Calculated properties

r2SCAN+rVV10 gives CsOsO<sub>4</sub> (space group Pbcn, no. 60) a density of 5.15 g/cm3 and a crystal binding energy relative to isolated atoms of 4.85 eV per atom.

r2SCAN predicts that Sr<sub>6</sub>Ta<sub>5</sub>O<sub>18</sub> (space group R-3, no. 148) has a V/N of 13.3 Å³/atom.

r2SCAN gives IrPd<sub>3</sub>Sb<sub>4</sub> (space group P-3m1, no. 164) a K<sub>0</sub> of 125 GPa.

HSE06 gives barium aluminum tantalate (space group Fm-3m, no. 225) an E<sub>form</sub> of -3.11 eV per atom.

r2SCAN gives Nb<sub>31</sub>VGe<sub>15</sub>B (space group Cm, no. 8) a V/N of 16.9 Å³/atom.

band alignment in G0W0 (on r2SCAN's bands) gives a NaLaSi<sub>2</sub>Te<sub>2</sub>O<sub>12</sub>(0001) slab (space group P312, no. 149) an IP (G0W0, most stable surface) of 8.12 eV and a depth of the G0W0 conduction band minimum below the vacuum level at the most stable surface of 1.63 eV.

HSE06 gives Al8C3N4 (space group R-3m) a computed energy gap of 0.00 eV.

r2SCAN predicts that CsBa3Mg7Al9N16 (space group P1) has a density of 4.23 g/cm3, a ΔE vs. competing phases of 38 meV/atom and a crystal binding energy relative to isolated atoms of 4.74 eV per atom.

r2SCAN predicts that Sc<sub>2</sub>CoAl<sub>3</sub> (space group P6<sub>3</sub>/mmc, no. 194) has a shear modulus G of 87 GPa and an elastic modulus of 207 GPa.

r2SCAN+rVV10 predicts that Ca<sub>9</sub>(HTe)(OH)<sub>17</sub> (space group Cm, no. 8) has a V/N of 11.8 Å³/atom.

r2SCAN+rVV10 predicts that Ti<sub>2</sub>W<sub>8</sub>Se<sub>13</sub>S<sub>16</sub> (space group P-1, no. 2) has an E<sub>form</sub> of -0.72 eV per atom.

r2SCAN gives Mn3Ir2Sb3 (space group Imm2) a K<sub>0</sub> of 89 GPa.

r2SCAN gives a Nb<sub>3</sub>Ag(001) slab (space group C2/m, no. 12) a vacuum work function of 4.04 eV.

r2SCAN+rVV10 predicts that Ta<sub>3</sub>Se (space group P4<sub>2</sub>/nbc, no. 133) has a density of 15.17 g/cm3, a ΔE vs. competing phases of 224 meV/atom, a crystal binding energy relative to isolated atoms of 7.12 eV per atom and a total density of states (TDOS) at E<sub>F</sub> of 0.47 per eV per atom.

r2SCAN gives the (0001) surface of Sc2Ti12W4B4C17 (space group R-3m) a vacuum work function of 6.75 eV.

r2SCAN predicts that NaLa<sub>7</sub>Zr<sub>6</sub>N<sub>14</sub> (space group R-3, no. 148) has a density of 6.94 g/cm3, a ΔE vs. competing phases of 53 meV/atom, a crystal binding energy relative to isolated atoms of 6.26 eV per atom and a total density of states (TDOS) at E<sub>F</sub> of 0.21 per eV per atom.

r2SCAN+rVV10 predicts that ordered FeTiTe<sub>0.5</sub>Se<sub>0.5</sub> (space group P-4m2, no. 115) has a density of 7.42 g/cm3, a ΔE vs. competing phases of 280 meV/atom and a crystal binding energy relative to isolated atoms of 4.58 eV per atom.

r2SCAN predicts that gallium nitride (space group P6<sub>3</sub>/mmc, no. 194) has a V/N of 11.2 Å³/atom. As measured, GaN (P63mc) has a volume of 11.52 Å³/atom (diffraction).

DD-RSH-CAM with spin-orbit coupling predicts that As2O5 (space group Pnma) has a computed E<sub>g</sub>^dir − E<sub>g</sub> (DD-RSH-CAM) of 0.01 eV.

the study of doping limits (r2SCAN, against HSE06's band edges) predicts that La<sub>4</sub>Ga<sub>3</sub>IrO<sub>12</sub> (space group P2<sub>1</sub>/c, no. 14) has a p-type doping limit above the VBM of -0.28 eV and a depth of the n-type pinning level below the bottom of the conduction band of 2.78 eV.

r2SCAN+rVV10 predicts that AgMg<sub>3</sub>Pd(PO<sub>4</sub>)<sub>3</sub> (space group Imma, no. 74) has a V/N of 11.0 Å³/atom.

r2SCAN+rVV10 gives KTl3Cl4 (space group Im-3m) a net magnetic moment μ of 0.00 Bohr magnetons per atom.

r2SCAN+rVV10 predicts that ordered TiRu<sub>2</sub>Sn<sub>0.5</sub>Si<sub>0.5</sub> (space group I4<sub>1</sub>/amd, no. 141) has an E<sub>form</sub> of -0.80 eV per atom.

r2SCAN gives Ti<sub>3</sub>Au<sub>3</sub>C<sub>2</sub> (space group R-3m, no. 166) a density of 11.26 g/cm3, a ΔE vs. competing phases of -10 meV/atom, a crystal binding energy relative to isolated atoms of 5.63 eV per atom and a total density of states (TDOS) at E<sub>F</sub> of 0.34 per eV per atom.

r2SCAN predicts that VAlB<sub>3</sub> (space group P-3m1, no. 164) has a net magnetic moment μ of 0.00 Bohr magnetons per atom.

r2SCAN gives LiNi<sub>16</sub>Ge<sub>15</sub> (space group Pm, no. 6) a density of 7.99 g/cm3, a ΔE vs. competing phases of 22 meV/atom, a crystal binding energy relative to isolated atoms of 4.45 eV per atom and a total density of states (TDOS) at E<sub>F</sub> of 0.26 per eV per atom.

r2SCAN predicts that Zr<sub>2</sub>ZnN (space group P6<sub>3</sub>/mmc, no. 194) has a K<sub>0</sub> of 137 GPa.

r2SCAN predicts that monoclinic W3TaSc8NaC9F6 (space group Cm, no. 8) has an E<sub>form</sub> of -1.68 eV per atom.

r2SCAN predicts that LiPt<sub>3</sub>Si<sub>6</sub> (space group Immm, no. 71) has a net magnetic moment μ of 0.00 Bohr magnetons per atom.

r2SCAN gives a RbNb<sub>3</sub>Mo<sub>2</sub>O<sub>14</sub>(0001) slab (space group P-3m1, no. 164) a surface energy of 0.13 J/m^2.

r2SCAN predicts that a NiCu<sub>2</sub>Zn(221) slab (space group P4/mmm, no. 123) (spin-unpolarized) has a surface energy of 1.85 J/m^2.

r2SCAN+U ΔSCF, scaled to measurement gives SrMgSiO<sub>4</sub> (space group Pnma, no. 62) an estimated position of the lowest-energy 4f–5d absorption of trivalent cerium of 3.45 eV.